First-principles data

With r2SCAN+D3(BJ)-ATM, we obtain for CaSnO3 (Cmcm) (+2% uniaxial strain along [100]) a frequency of the lowest Γ-point optical mode (negative values denote imaginary frequencies) of 88.51 cm-1, an average ε$_{∞}$ of 3.955 and an orientationally averaged refractive index in the long-wavelength limit of 1.989.

With r2SCAN, we obtain for B2 VRu (+1.5% axial strain in the [111] direction) a DOS within ~0.2 eV of E$_{F}$ of 1.544 states/eV per atom, a ⟨v$_{F}$⟩ of 3.128 10⁵ m/s, an E(ε) − E(0) of 2.457 meV atom⁻¹ and a uniaxial normal stress (compression negative) of 3.855 GPa.

With PBEsol, we obtain for Cu2 Nb1 Ru1 (P4/mmm, #123) a resistivity ρ at 300 K of 23 micro-ohm cm.

Calculations on Nb1 O4 Y1 (P2/c, #13) with PBEsol yield a cell volume per atom of 12 Å³ per atom. As measured, Nb1 O4 Y1 (C2/c) has a volume of 12.36 Å³/atom (diffraction).

Calculations on Ba1 I1 K1 O6 Sr1 (R3, #146) with PBEsol yield a stiffness matrix element C33 of 96.85 GPa, a stiffness matrix element C44 of 18.50 GPa, a Poisson's ratio ν$_{H}$ in the Hill approximation of 0.294, an isotropic aggregate V$_{P}$ of 4.127 km/s, a transverse wave speed c$_{T}$ in a polycrystalline solid of 2.229 km/s and a Θ$_{D}$ (elastic) of 282.2 K.

Calculations on o-MAX TiMo$_{2}$AlC$_{2}$ with PBEsol yield a resistivity ρ at 300 K of 44 micro-ohm cm.

With PBEsol, we obtain for As1 P2 Se1 Y4 (P2/m, #10) ((001)-plane biaxial strain: -1.5%) a DOS within ~0.2 eV of E$_{F}$ of 0.207 states/eV per atom, an E(ε) − E(0) of 5.197 meV atom⁻¹ and a direction-averaged in-plane stress σ$_{ip}$ (positive for tension) of -2.485 GPa.

With r2SCAN, we obtain for Ti4ZnC2Sb (P-6m2) a computed energy band gap of 0.0 eV.

Calculations on K3Rh3Te5Se (Cm) with r2SCAN yield a cell volume per atom of 27 Å³ per atom.

With HSE06, we obtain for Cu1 Pb5 Y1 (P4/mmm, #123) a cell volume per atom of 28 Å³ per atom.

Calculations on Al1 La1 Pd1 (P$\bar{6}$m2, #187) with MACE-MPA-0 (machine-learned potential) yield a heat of formation of -0.7 eV/atom.

Calculations on Au1 I1 Rb2 (R$\bar{3}$m, #166) with BLYP yield a static dielectric constant of 7.

Calculations on ordered ZnS$_{0.4}$Te$_{0.6}$ (R3m, #160) with Stillinger-Weber (force field) yield a polycrystalline shear modulus in the Voigt-Reuss-Hill approximation of 34.05 GPa, a Young's modulus (Voigt–Reuss–Hill average) of 90.53 GPa, a stiffness matrix element C11 of 160.6 GPa, a stiffness matrix element C12 of 78.58 GPa, a stiffness matrix element C13 of 54.59 GPa and a stiffness matrix element C33 of 116.8 GPa.

Calculations on ZrCuAuZn (F-43m) with TM yield a DOS within ~0.2 eV of E$_{F}$ of 0.367 states/eV per atom and a ⟨v$_{F}$⟩ of 5.217 10⁵ m/s.

Calculations on Pb3 Se1 Sn1 Te3 (P4/mmm, #123) (+3% equibiaxial strain in (001), other strain components zero) with GAM yield a frequency of the lowest Γ-point optical mode (negative values denote imaginary frequencies) of -82.14 cm-1.

With HSE06, we obtain for Al3 V1 Zr2 (R$\bar{3}$m, #166) a heat of formation of -0.5 eV/atom.

With DD-r2SCANH, we obtain for Al3P2As (Imm2) (+1.6% biaxial strain in the (001) plane, other dimensions held) a computed energy band gap of 2.3 eV.

Calculations on Bi2 Ca1 Cu4 (R$\bar{3}$m, #166) with r2SCAN yield a DOS within ~0.2 eV of E$_{F}$ of 0.291 states/eV per atom.

With PBEsol, we obtain for Al1 Co2 Ga2 (P$\bar{3}$m1, #164) a heat of formation of -0.4 eV/atom.

With PBEsol, we obtain for Ge1 S2 Sr1 (Pm, #6) a computed energy band gap of 0.8 eV.

Calculations on Pt1 Rh1 Ru2 (P2/m, #10) with r2SCAN yield a cell volume per atom of 14 Å³ per atom.

With r2SCAN, we obtain for Cd1 Sc1 Zn1 Zr1 (P4mm, #99) a theoretical density of 6.530 g/cm³, a mean nearest-neighbor separation of 2.910 Å, a lattice constant a of 3.320 Å, a unit cell dimension c of 7.245 Å and a ⟨d$_{NN}$⟩ (Cd site, 14-fold coordination) of 3.212 Å.

Calculations on half-Heusler HfIrAs with HSE06 yield a computed smallest valence-to-conduction band gap at the same k-point of 0.256 eV.

With HSE06, we obtain for Cs1 H6 K2 N3 (Cm, #8) (remark: doubtful: the cell and its end members may not have kept one structure) an energy of mixing ΔE$_{mix}$ (reference states: CsH$_{2}$N and KH$_{2}$N, both in space group Cm) of 4.012 meV atom⁻¹.

Calculations on MoTeS4 (P2/m) (+1% biaxial strain in the (100) plane) with PBEsol+SOC yield a computed energy band gap of 0.0 eV.

Calculations on Li2 S1 Te3 Tl2 (C2, #5) (+1% equibiaxial strain in (001), other strain components zero) with TASK yield a computed smallest valence-to-conduction band gap at the same k-point of 1.368 eV.

Calculations on ordered GaP$_{0.4}$As$_{0.6}$ (C2, #5) with PBEsol yield a heat of formation of -0.4 eV/atom.

Calculations on Sc3Bi2 (R-3m) with HSE06 yield a computed energy band gap of 0.0 eV.

Calculations on rutile SnO$_{2}$ ((110)-plane biaxial strain: +1.2%) with PBEsol yield an E(ε) − E(0) of 5.383 meV atom⁻¹ and a direction-averaged in-plane stress σ$_{ip}$ (positive for tension) of 5.748 GPa.

With LDA, we obtain for Ca2 Hf1 P4 Zr1 (P2/m, #10) a DOS within ~0.4 eV of E$_{F}$ of 0.173 states/eV per atom.

With PBEsol, we obtain for Ba1 Si2 (P4$_{3}$32, #212) (+1% axial strain in the [001] direction) a computed energy band gap of 0.0 eV. Experimentally, unstrained Ba1 Si2 (Pnma) has a band gap of 1.24 eV (diffuse reflectance).

Calculations on BaSrAl4S4Se4 (C222) (at 6 GPa) with r2SCAN yield a lattice constant a of 5.944 Å, a lattice parameter b of 10.45 Å, a unit cell dimension c of 10.52 Å, a theoretical density of 3.951 g/cm³, a mean nearest-neighbor separation of 2.383 Å and a shortest Ba–neighbor distance in the first coordination shell of 3.134 Å.